Computed values

Calculations on W3Ge [I4/mmm] with r2SCAN+rVV10 yield a shear modulus of 123 GPa and a Young's modulus of 315 GPa. With r2SCAN+U, we obtain for InMn2SbO6 [R3] a shear modulus of 71 GPa and a Young's modulus of 187 GPa. With DFT (r2SCAN), we obtain for ThCaN2 [I41/amd] a shear modulus of 72 GPa and a Young's modulus of 182 GPa. Calculations on Sn4Zr3HfO12 [P1] with DFT (r2SCAN) yield a shear modulus of 51 GPa and a Young's modulus of 119 GPa. With r2SCAN+rVV10, we obtain for tungstenite (WS2) [P63/mmc] a shear modulus of 43 GPa and a Young's modulus of 104 GPa. Measurements on WS2 (P63/mmc) find a Young's modulus of 302.4 GPa (monolayer). With DFT (r2SCAN), we obtain for Pt4Co5 [I4/mmm] a shear modulus of 89 GPa and a Young's modulus of 236 GPa. With DFT (r2SCAN), we obtain for SnRhY [P-62m] a shear modulus of 45 GPa and a Young's modulus of 119 GPa. With r2SCAN+U, we obtain for V3AlCa8O16 [P-1] a shear modulus of 57 GPa and a Young's modulus of 152 GPa. With DFT (PBEsol), we obtain for PdNb2Ta4Te [Cmcm] a shear modulus of 30 GPa and a Young's modulus of 83 GPa. With DFT (r2SCAN), we obtain for Pt5Ni21Ta5Te10 [I4] a shear modulus of 34 GPa and a Young's modulus of 88 GPa. With DFT (r2SCAN), we obtain for Lu2GeO5 [C2/c] a shear modulus of 55 GPa and a Young's modulus of 136 GPa. Calculations on NiYB4 [Pbam] with DFT (r2SCAN) yield a shear modulus of 152 GPa and a Young's modulus of 365 GPa. Calculations on Sc10K3S15 [C2/m] with DFT (r2SCAN) yield a shear modulus of 31 GPa and a Young's modulus of 76 GPa. With DFT (r2SCAN), we obtain for Sc2Zn8Mg29O40 [Pmm2] a shear modulus of 117 GPa and a Young's modulus of 284 GPa. Calculations on SnCr3C6SbTe2 [P3m1] with DFT (r2SCAN) yield a shear modulus of 29 GPa and a Young's modulus of 73 GPa. Calculations on TiAlGaZnN4 [Pc] with DFT (r2SCAN) yield a shear modulus of 87 GPa and a Young's modulus of 225 GPa. Calculations on SnAuPt4CoCa [Pmmn] with DFT (r2SCAN) yield a shear modulus of 24 GPa and a Young's modulus of 68 GPa. With r2SCAN+rVV10, we obtain for Zr4CsN5 [P-6m2] a shear modulus of 94 GPa and a Young's modulus of 236 GPa. With DFT (r2SCAN), we obtain for Ni2IrPt [P4/mmm] a shear modulus of 115 GPa and a Young's modulus of 301 GPa. Calculations on AlYbSrLiSbSe2 [P63/mmc] with DFT (r2SCAN) yield a shear modulus of 33 GPa and a Young's modulus of 79 GPa. With r2SCAN+rVV10, we obtain for VO5As [P21/c] a shear modulus of 28 GPa and a Young's modulus of 66 GPa. Calculations on CsZr9O6N6 [P-62m] with DFT (r2SCAN) yield a shear modulus of 44 GPa and a Young's modulus of 114 GPa. Calculations on rock-salt YS [Fm-3m] with r2SCAN+rVV10 yield a shear modulus of 50 GPa and a Young's modulus of 129 GPa. Experimentally, YS (Fm-3m) has a shear modulus of 48.88 GPa (single crystal, isotropic average of ultrasonic single-crystal elastic constants) and a Young's modulus of 125.5 GPa (single crystal, isotropic average of ultrasonic single-crystal elastic constants). Calculations on Ti3ON3 [I-43m] with DFT (r2SCAN) yield a shear modulus of 126 GPa and a Young's modulus of 305 GPa. With r2SCAN+rVV10, we obtain for Sn3GaCuMgAs6 [P-42m] a shear modulus of 31 GPa and a Young's modulus of 80 GPa. With DFT (r2SCAN), we obtain for Zn2Ti3N2 [P-3m1] a shear modulus of 86 GPa and a Young's modulus of 218 GPa. Calculations on Cu4LaBa [P6/mmm] with DFT (r2SCAN) yield a shear modulus of 16 GPa and a Young's modulus of 44 GPa. With DFT (r2SCAN), we obtain for GaCo6Fe5 [Immm] a shear modulus of 117 GPa and a Young's modulus of 295 GPa. With r2SCAN+rVV10, we obtain for In2Se3 [P-3m1] a shear modulus of 18 GPa and a Young's modulus of 46 GPa. With r2SCAN+rVV10, we obtain for Ag2Li7As3 [Cc] a shear modulus of 30 GPa and a Young's modulus of 76 GPa. With DFT (r2SCAN), we obtain for Th3SbN3 [P42/mnm] a shear modulus of 44 GPa and a Young's modulus of 116 GPa. Calculations on Pt3Th [P63/mmc] with DFT (r2SCAN) yield a shear modulus of 51 GPa and a Young's modulus of 141 GPa.